1. CsCl-type LiPb, neutral vacancy on the Pb sublattice, supercell size: 32 atoms: DFT (PBE) near-Fermi-level density of states (DOS, window half-width ≈ 0.4 eV) 0.372 states/eV per atom
2. MgGe3O4 in Amm2: DFT-LDA cell volume per atom 13.7 Å3/atom
3. NaAgH2O2 in C2, no. 5: DFT-LDA (remark: doubtful: it relaxed to a cell whose proportions differ from the given one's by over 8%) cell volume per atom 9.7 Å3/atom
4. BP (boron phosphide) in P6_3/mmc, no. 194, neutral vacancy on the P sublattice, 48-atom simulation cell, P-rich chemical potentials: DFT-LDA (remark: doubtful: it includes the strain energy of another functional's geometry) formation energy 6.70 eV
5. Au3AgIn in P3m1, no. 156: DFT (PBE) enthalpy of formation -0.07 eV per atom
6. thortveitite-type yttrium disilicate, Ga substituting for Si, Ga doping level: 16.7%: DFT (r2SCAN) total spin moment m_s of the cell 1 μB, largest local magnetic moment (spin contribution) 0.365 μB
7. LiP5 in Pna21, (100) surface, 5.3 Å film: hybrid DFT (HSE06) calculated direct gap E_g,dir 1.401 eV
8. Cd2MgZn7Te10 in Pm, no. 6: SevenNet-l3i5 (machine-learned potential) VRH shear modulus G 16.72 GPa, polycrystalline Young's modulus (Hill) 44.07 GPa, maximum zone-centre phonon frequency ω_max of the modelled cell 253.1 cm-1, mixing enthalpy with respect to R3m CdZn4Te5 and R3m CdMg4Te5 3.005 meV per atom
9. TaW in Cmmm: DFT (PBE) near-Fermi-level density of states (DOS, window half-width ≈ 0.2 eV) 0.756 states/eV per atom, avg. Fermi velocity v_F 6.336 10⁵ m/s
10. SiO2 (silica) in P6_222, no. 180: DFT (PBE) cell volume per atom 14.0 Å3/atom [measured: volume 13.23 Å³/atom (diffraction)]
11. (110) chalcopyrite BeSnP2 surface, 3.8 Å thick: BLYP calculated energy band gap 1.04 eV
12. GeSb2Se2Te2 in R3m, no. 160: rev-vdW-DF2 enthalpy of formation -0.04 eV per atom